When CsNa2PSe4 [I-42m] is calculated with PET-MAD-S 1.6+D3(BJ) (machine-learned potential), the volume is 30.1 Å³/atom.
When Ba2Pd4AuP3 [P-4m2] is calculated with SevenNet-l3i5 (machine-learned potential), the volume is 20.7 Å³/atom.
Experiment gives C38H22 (P21/c) at ambient pressure a volume of 10.64 Å³/atom (173 K, diffraction). When C38H22 [P21/c] (at 2 GPa) is calculated with r2SCAN+D3(BJ), the volume is 9.0 Å³/atom.
We ran r2SCAN on La2NiAlO6 [R-3] (spins alternating (10-11) planes) and found that its volume is 11.2 Å³/atom.